Computed values

formula & space group & case & measured & theory & remark & result \\
\hline
Ti2MoGeSi5 & C2 & - & - & r²SCAN & - & calculated band gap 0.00 eV \\
TiNi2Pb & Fm-3m & - & - & r²SCAN+rVV10 & - & volume 14.5 Å³ per atom \\
V4AuCuC2 & P-6m2 & - & - & HSE06 & - & density of states within about 0.2 eV of the Fermi level 0.550 states/eV per atom \\
Zr2CuZn & P4/mmm & - & - & PBEsol & - & lowest optical phonon at the zone centre (negative if imaginary) 118.0 cm⁻¹ \\
MgAlGaSnAs4 & I-4 & pressurized to 1 GPa & - & N12 & without LO-TO splitting & highest zone-center phonon 343 cm⁻¹ \\
LaFe2Si & R-3m & - & - & MACE-MPA-0 (machine-learned potential) & without LO-TO splitting & highest zone-center phonon 370 cm⁻¹ \\
silicon ditelluride & Ibam & - & - & PET-OMat-S+D3(BJ) (machine-learned potential) & - & highest zone-centre vibration of the computed cell 393.8 cm⁻¹ \\
VPd2Cu & P4/mmm & - & - & LAK & - & density of states within about 0.2 eV of the Fermi level 0.858 states/eV per atom; mean Fermi velocity 3.414 10⁵ m/s \\
ordered Ba0.75Sr0.25O & Pm-3m & - & - & r²SCAN & - & lattice constant a 5.462 Å; density 5.743 g/cm³; mean distance to the nearest neighbour 2.731 Å; shortest distance from Sr to its first shell of neighbours 2.731 Å; longest distance from Sr to its first shell of neighbours 2.731 Å \\
tantalum tetrafluoride & I4/mmm & - & - & r²SCAN+D3(BJ) & - & lowest optical phonon at the zone centre (negative if imaginary) 89.83 cm⁻¹ \\
RhNi3Al4 & Im-3m & - & - & r²SCAN & - & density 6.576 g/cm³; mean distance to the nearest neighbour 2.513 Å; lattice constant a 5.803 Å; mean distance from the Rh site to its 8 nearest neighbours 2.513 Å \\
RbSnAs & P3m1 & - & - & HSE06 & - & formation energy -0.41 eV per atom \\
silicon carbide & I2_12_12_1 & +0.5% (001) biaxial strain & unstrained SiC (8-layer polytype, P63mc): band gap 2.8 eV (optical) & r²SCAN+D4 & - & calculated band gap 0.00 eV \\
As4Se3SCl4 & Cm & - & - & r²SCAN+D3(BJ) & - & volume 24.9 Å³ per atom \\
HgInF5 & Cmcm & - & - & DD-RSH-CAM & - & calculated band gap 7.13 eV \\
KLiRbIrH6 & F-43m & - & - & r²SCAN & - & lowest optical phonon at the zone centre (negative if imaginary) -353.4 cm⁻¹; mean electronic relative permittivity 3.341; long-wavelength refractive index (mean over directions) 1.828; birefringence (extraordinary less ordinary index) 0.000 \\